First-principles data

We ran DFT-r2SCAN on Y16VRh15 in Fm-3m, no. 225 and found that its maximum local moment m_max is 2.88 μB, its magnetisation μ0M is 0.00 T, its absolute value of the spin polarization at EF is 0.00 % and its ferromagnetic stabilization energy relative to the lowest competing magnetic order is -59 meV per magnetic atom.
When Nb3Co3C in Fd-3m, no. 227 is calculated with DFT-PBEsol, the maximum local moment m_max is 0.86 μB, the magnetisation μ0M is 0.17 T, the absolute value of the spin polarization at EF is 25 % and the ferromagnetic stabilization energy relative to the lowest competing magnetic order is 22 meV per magnetic atom.
We ran DFT-r2SCAN on Ni15Cu4Ga in P4/mmm, no. 123 and found that its maximum local moment m_max is 0.64 μB, its magnetisation μ0M is 0.43 T, its absolute value of the spin polarization at EF is 59 % and its ferromagnetic stabilization energy relative to the lowest competing magnetic order is 15 meV per magnetic atom.
When Co2MnGe in Cmcm is calculated with DFT-r2SCAN, the maximum local moment m_max is 3.23 μB, the magnetisation μ0M is 1.27 T, the absolute value of the spin polarization at EF is 59 % and the ferromagnetic stabilization energy relative to the lowest competing magnetic order is 91 meV per magnetic atom. Experimentally, Co2MnGe (Fm-3m) has a saturation magnetisation of 1.307 T (bulk). Experimentally, Co2MnGe (L21, Fm-3m) has an ordered moment of 3.6 μB (for Mn).
When MgNi2O4 in I4_1/amd, no. 141 is calculated with r²SCAN+U+rVV10, the maximum local moment m_max is 0.97 μB, the magnetisation μ0M is 0.34 T and the ferromagnetic stabilization energy relative to the lowest competing magnetic order is 4 meV per magnetic atom.
When LiGd in P4/nmm, no. 129 is calculated with DFT-r2SCAN, the maximum local moment m_max is 7.53 μB, the magnetisation μ0M is 0.00 T, the absolute value of the spin polarization at EF is 0.00 % and the ferromagnetic stabilization energy relative to the lowest competing magnetic order is -11 meV per magnetic atom.
We ran r²SCAN+rVV10 on LaRhBi2 in P4/nmm, no. 129 (remark: the magnetic order is undecided) and found that its maximum local moment m_max is 0.42 μB, its magnetisation μ0M is 0.05 T, its absolute value of the spin polarization at EF is 7 % and its ferromagnetic stabilization energy relative to the lowest competing magnetic order is 1 meV per magnetic atom.
We ran r²SCAN+U+rVV10 on CrTiBr6 in P-31c, no. 163 and found that its maximum local moment m_max is 2.91 μB, its magnetisation μ0M is 0.00 T and its ferromagnetic stabilization energy relative to the lowest competing magnetic order is -1 meV per magnetic atom.
When BaIrO3 in C2/c, no. 15 is calculated with DFT-r2SCAN, the maximum local moment m_max is 0.64 μB, the magnetisation μ0M is 0.17 T, the absolute value of the spin polarization at EF is 76 % and the ferromagnetic stabilization energy relative to the lowest competing magnetic order is 7 meV per magnetic atom. In experiments on BaIrO3 (9R, C2/m), the saturation moment per atom is 0.006 μB (single crystal, weak ferromagnetism, approximate, below Tc).
When MnNi15Al4 in P4/mmm, no. 123 is calculated with DFT-r2SCAN, the maximum local moment m_max is 3.55 μB, the magnetisation μ0M is 0.48 T, the absolute value of the spin polarization at EF is 44 % and the ferromagnetic stabilization energy relative to the lowest competing magnetic order is 12 meV per magnetic atom.
When alpha-CuV2O6 is calculated with r²SCAN+U+rVV10, the maximum local moment m_max is 0.71 μB, the magnetisation μ0M is 0.00 T and the ferromagnetic stabilization energy relative to the lowest competing magnetic order is -6 meV per magnetic atom. Experimentally, it has an ordered moment of 0.72 μB (triclinic, for Cu, 0 K, powder neutron diffraction with NMR extrapolation).
When Hf6OsMo11O48 in Cm, no. 8 is calculated with r²SCAN+rVV10 (remark: the magnetic order is undecided), the maximum local moment m_max is 0.65 μB, the magnetisation μ0M is 0.02 T and the ferromagnetic stabilization energy relative to the lowest competing magnetic order is 0.0 meV per magnetic atom.